We ran vdW-DF-cx on tetragonal ZnSnO2 (P4mm, #99) (under 1.5 GPa) and found that its mean electron effective mass is 0.48 electron masses.
When tetragonal Hf2Cd (I4/mmm, #139) is calculated with GGA-PBE, the lowest optical phonon at the zone centre (negative if imaginary) is 81.00 cm⁻¹.
We ran GGA-PBE on tetragonal niobium dioxide (I41/amd, #141) and found that its density of states within about 0.2 eV of the Fermi level is 0.261 states/eV per atom.
We ran AM05 on orthorhombic MnCoNi2 (Pmmm, #47) (under uniaxial strain of -2.4% in the [100] direction) and found that its density of states within about 0.4 eV of the Fermi level is 1.350 states/eV per atom and its largest spin moment on one atom is 2.489 μB.
When a sheet of MoSSe (+3% biaxial strain in its plane) is calculated with GFN1-xTB (tight binding), the hole mass (harmonic mean over directions) is 1.204 m_e, the energy relative to the unstrained cell is 17.16 meV/atom and the mean in-plane stress, positive in tension is 2.728 N/m.
We ran LDA (VWN) on tetragonal In2AlP3 (I-4m2, #119) (with the lattice vectors of In2AlAs3) and found that its computed smallest direct gap is 0.463 eV.
When hexagonal Ir11Ni (P-6m2, #187) (under 4 GPa) is calculated with GGA-PBE, the volume is 14.1 Å³ per atom.
We ran GGA-PBEsol on rhombohedral yttrium orthoaluminate (R3m, #160) and found that its volume is 10.0 Å³ per atom. Experiment gives YAlO3 (P63/mmc) a volume of 12.34 Å³/atom (diffraction).
We ran WC on δ-MoN (P63mc) and found that its computed band gap is 0.00 eV. When MoN (P63mc) is measured, the band gap is 0 eV (a metal, no gap).
When ScBi (Fm-3m) is calculated with GGA-PBEsol, the density of states within about 0.2 eV of the Fermi level is 0.199 states/eV per atom, the mean Fermi velocity is 6.372 10⁵ m/s, the shear modulus (Hill average) is 33.13 GPa, the Young's modulus (Hill average) is 85.03 GPa, the elastic constant C11 is 152.1 GPa and the elastic constant C12 is 22.10 GPa.
We ran GGA-PBE on orthorhombic Re11MnC4 (Amm2, #38) and found that its largest spin moment on one atom is 0.010 μB.
When rutile (titanium dioxide) is calculated with GGA-PBEsol (remark: without LO-TO splitting), the highest zone-center phonon frequency is 795 cm⁻¹. As measured, it has a highest zone-centre phonon of 826 cm⁻¹ (rutile, Raman-active B2g mode).
When hexagonal EuMn6Sn4Ge2 (P6/mmm, #191) is calculated with PBE+U, the lattice constant a is 5.405 Å and the lattice constant c is 8.783 Å.
When monoclinic OsSbS (P21/c, #14) (under uniaxial strain of +4.5% in the [100] direction) is calculated with revTPSS, the computed smallest direct gap is 1.142 eV. Measurements on unstrained OsSbS (P21/c) find a band gap of 1.2 eV (thermal gap, from data above 700 K, resistivity vs temperature).
When trigonal ordered Hf0.2Ti0.8Se2 (P-3m1, #164) (under 6 GPa) is calculated with DFT-LDA, the volume is 18.6 Å³ per atom.
We ran GGA-PBEsol on hexagonal HfMoN2 (P-6m2, #187) (under uniaxial strain of +0.8% in the [1-100] direction) and found that its mean transverse strain is -0.324 %.